Simulation summary

Compound	Symmetry	Case	observed	Theory	Remark	Result
Li2EuNb2O7	No. 63	-	-	PBE+U	-	largest local magnetic moment (spin contribution) 6.610 μB
CdCrF4	No. 140	+1.5% [110]/[001] shear strain	-	LDA+U	-	largest local magnetic moment (spin contribution) 3.764 μB
Cr4OSe3Cl4	No. 25	-	-	DFT (PBE)	-	largest local magnetic moment (spin contribution) 3.467 μB
CsMnI3	No. 194	-	ordered moment = 3.7 μB (for Mn, at a low temperature, by neutron scattering)	PW91+U	-	largest local magnetic moment (spin contribution) 4.560 μB
CaMn2Sb2	P-3m1	at 6 GPa	CaMn2Sb2 (trigonal CaAl2Si2-type, P-3m1) at ambient pressure: ordered moment = 2.8 μB (for Mn, neutron diffraction)	DFT (PBE)	-	largest local magnetic moment (spin contribution) 3.537 μB
YFeSi2O7	No. 5	-	-	PBE+U	-	largest local magnetic moment (spin contribution) 4.360 μB
Lu2Mn3Sb3O14	No. 12	-	-	DFT (r2SCAN)	-	largest local magnetic moment (spin contribution) 4.610 μB
CdNi2Cl6	-	freestanding sheet	-	hybrid DFT (HSE06)	-	largest local magnetic moment (spin contribution) 1.630 μB
ErAgOS	No. 119	-	-	DFT (r2SCAN)	-	largest local magnetic moment (spin contribution) 2.921 μB
Ni2VP2O9	I4cm	-	-	DFT (r2SCAN)	-	largest local magnetic moment (spin contribution) 1.720 μB
Ba2ZrRuO6	No. 123	-	-	AM05	not the ground state; doubtful	largest local magnetic moment (spin contribution) 0.001 μB
Ag2CeYSe4	C2/m	on the lattice of Na2CeYSe4	-	DFT (PBEsol)	-	largest local magnetic moment (spin contribution) 0.920 μB
V2Co9Ni3As7	P-6	-	-	DFT (PBE)	-	largest local magnetic moment (spin contribution) 2.080 μB
CuFeTaO4	P4322	-	-	PBE+U	-	largest local magnetic moment (spin contribution) 3.740 μB
Cs2RbMn2F7	I4/mmm	-	-	DFT (r2SCAN)	-	largest local magnetic moment (spin contribution) 4.600 μB
CrNbCN	No. 160	-	-	LDA (VWN)	-	largest local magnetic moment (spin contribution) 1.693 μB
Zr9Mn4P	No. 63	-	-	DFT (PBE)	-	largest local magnetic moment (spin contribution) 1.770 μB
CuRh2O4	Fd-3m	-0.75% uniaxial strain along [110]	CuRh2O4 (I41/amd): ordered moment = 0.56 μB (for Cu, reduced by quantum fluctuations, at 4 K, by neutron diffraction, on a powder)	DFT (PBEsol)	-	largest local magnetic moment (spin contribution) 0.226 μB; strain-induced change in total energy 0.173 meV/atom
CdCr2Se4	No. 227	lattice parameters set to CdCr2S4 values	-	HSEsol	-	largest local magnetic moment (spin contribution) 2.804 μB
Mn3SiO5	No. 12	-	-	PBE+U	-	largest local magnetic moment (spin contribution) 4.630 μB
CdMnS2	No. 8	-	-	PBE0	-	largest local magnetic moment (spin contribution) 4.453 μB
MnBr2	-	freestanding sheet	-	hybrid DFT (HSE06)	-	largest local magnetic moment (spin contribution) 4.577 μB
Cd4MnSe5	R3m	at 1 GPa	-	DFT (PBEsol)	-	largest local magnetic moment (spin contribution) 4.274 μB
Na2Tl3MnF9	No. 26	-	-	DFT (r2SCAN)	-	largest local magnetic moment (spin contribution) 2.820 μB
H2MnO2	-	freestanding sheet, strained +1% along both in-plane axes	-	hybrid DFT (HSE06)	-	largest local magnetic moment (spin contribution) 4.607 μB
CuCoF3	No. 167	-	-	PBE+U	-	largest local magnetic moment (spin contribution) 2.790 μB
La3FeAl2O9	No. 123	under an applied pressure of 8 GPa	-	DFT (PBEsol)	doubtful: the k-mesh, or the interpolation on it, may be too coarse	largest local magnetic moment (spin contribution) 2.103 μB
Ba2SrNi2O5	No. 71	-	-	PBE+U	-	largest local magnetic moment (spin contribution) 1.700 μB
SiZrCrN3	No. 156	-	-	hybrid DFT (HSE06)	-	largest local magnetic moment (spin contribution) 2.315 μB
Cs2NaCoF6	R-3m	-0.5% biaxial strain in the (0001) plane	-	DFT (PBE)	-	largest local magnetic moment (spin contribution) 1.837 μB
MnCdB4H16	Cmm2	on the lattice of MgCdB4H16	-	WC	-	largest local magnetic moment (spin contribution) 4.350 μB
MnTiO2Br2	No. 25	-	-	PBE+D2	-	largest local magnetic moment (spin contribution) 3.942 μB